Calculated properties

## ZrCuSn in P63mc
DFT (LDA) results
remark: doubtful: it includes the strain energy of another functional's geometry
E_f: -0.4 eV/atom

## YNi2In in P63/mmc
OFR2 results
E_f: -0.4 eV/atom

## Ba2LuSbO6 in Fm-3m
vdW-DF2 results
E_f: -3.0 eV/atom

## L12 PdAu3
DFT-PBEsol results
E_f: -0.1 eV/atom
expt.: PdAu3 (alloy, Fm-3m): formation enthalpy -32 kJ/mol (298 K, direct reaction calorimetry)

## SrTaN2 in R-3m
r²SCAN+D3(BJ) results
E_f: -1.3 eV/atom

## Li2CdTiO4 in I-4
MS-PBEl results
E_f: -2.2 eV/atom

## SnZrSiGeO7 in P1
MACE-MPA-0 (machine-learned potential) results
E_f: -2.5 eV/atom

## HfNbV2C4 in Pmm2
DFT (r2SCAN) results
E_f: -0.7 eV/atom